tetragonal Mn2Cu3 in I4/mmm
functional: r2SCAN
remark: not the ground state
density: 7.689 g/cc
avg. NN distance rNN: 2.547 angstrom
lattice parameter a: 3.026 angstrom
unit cell dimension c: 14.17 angstrom
average nearest-neighbor distance at the 10-coordinate Cu site: 2.612 angstrom

tetragonal ordered ZrSi0.5Ge0.5O4 in I-4m2
functional: r2SCAN
reciprocal of the direction-averaged inverse hole effective mass: 2.673 m_0
median of the energy distribution of optical transitions: 9.267 eV

monoclinic ordered Ge0.8Si0.2C in Cm, uniaxially strained by +0.5% along [010]
functional: r2SCAN
volume per atom: 12 Å3/atom

tetragonal V3WC4 in P4/mmm
functional: r2SCAN
density: 8.542 g/cc
avg. NN distance rNN: 2.052 angstrom
lattice parameter a: 2.987 angstrom
unit cell dimension c: 8.379 angstrom
average nearest-neighbor distance at the 6-coordinate W site: 2.123 angstrom

tetragonal SrAu3Ga in I4mm
functional: MACE-MPA-0 (machine-learned potential)
softest optical mode frequency at q = 0 (negative if unstable): 10.02 1/cm

monoclinic Ba2MnWO6 in C2/m, keeping the Sr2MnWO6 lattice
functional: HSE06
maximum atom-resolved spin moment: 4.345 Bohr magnetons
experiment: Ba2MnWO6 (Fm-3m): ordered moment 4.5 μB (for Mn, give or take 0.1, at 2 K, by neutron diffraction, on a powder)

Ag2CuTiSe4 in I-4
functional: SevenNet-l3i5 (machine-learned potential)
bulk modulus B: 52 GPa

monoclinic Sr2Sn3O8 in C2/m
functional: HSE06
volume per atom: 15 Å3/atom

ZrHf2N in P4/nmm
functional: r2SCAN
ΔEf: -1.0 eV atom⁻¹

rhombohedral Fe3C in R-3c, ferromagnetic alignment
functional: r2SCAN
remark: doubtful
volume per atom: 10 Å3/atom
experiment: Fe3C (Pnma): volume 9.67 Å³/atom (140 K, diffraction)

monoclinic TiMo3As8 in Pm
functional: PET-MAD-S 1.6 (machine-learned potential)
softest optical mode frequency at q = 0 (negative if unstable): 67.13 1/cm

tetragonal Ca4BiS2Cl in I4/mmm
functional: PBEsol
softest optical mode frequency at q = 0 (negative if unstable): 62.31 1/cm

tetragonal Ag3In2Sn2 in I4mm, under biaxial strain of -1% in the (001) plane
functional: PBEsol
volume per atom: 21 Å3/atom

body-centered cubic Sr
functional: PBEsol
volume per atom: 51 Å3/atom
experiment: Sr (Fm-3m): volume 56.32 Å³/atom (diffraction)

CaIrO3-type MnGeO3
functional: MGGAC
remark: not the ground state
net spin moment: 1.0 μB per atom

orthorhombic HfBr2I2 in Cmmm, keeping the PtBr2I2 lattice
functional: r²SCAN+D3(BJ)
avg. NN distance rNN: 2.631 angstrom
average nearest-neighbor distance at the 6-coordinate Hf site: 2.725 angstrom

orthorhombic ScBiO4 in Cmmm, under biaxial strain of +1% in the (010) plane
functional: r2SCAN
remark: doubtful: two programs disagree under PBEsol
imaginary part of the refractive index at 589 nm: 0.341
real refractive index (193 nm): 2.341
imaginary part of the refractive index at 193 nm: 1.518

trigonal Ca3Au2Zn2Sb4 in P-3m1, under biaxial strain of -2.4% in the (0001) plane
functional: r2SCAN
lattice strain Δd/d0 of the (0001) planes: 1.968 %

LaCoH5 in Immm, at 2 GPa
functional: r2SCAN
longest H bond length in the first coordination shell: 1.893 angstrom
change in cell volume: -2.269 %

tetragonal ZrNbW4Cr2N4 in I4mm, uniaxially strained by +1.2% along [001]
functional: r2SCAN
volume per atom: 12 Å3/atom

triclinic SnAu2H8 in P-1, uniaxially strained by +1.6% along [100]
functional: r²SCAN+D3(BJ)
longest Au bond length in the first coordination shell: 2.011 angstrom
mean lateral strain ε_lat: -0.297 %

tetragonal CrPd2PtNi4 in P4/mmm
functional: PBEsol+DMFT
remark: not the ground state
max. long-lived d moment (PM state): 3.488 Bohr magnetons
largest equal-time local magnetic moment of any d shell: 3.758 Bohr magnetons

tetragonal Zr2N2O in I4/mmm, under biaxial strain of +1% in the (100) plane
functional: PET-OMat-S (machine-learned potential)
volume per atom: 18 Å3/atom

orthorhombic Cu2Se3 in Cmcm, +2.4% equibiaxial strain in (010), other strain components zero
functional: LDA
near-Fermi-level density of states (DOS, window half-width ≈ 0.2 eV): 0.525 states/eV per atom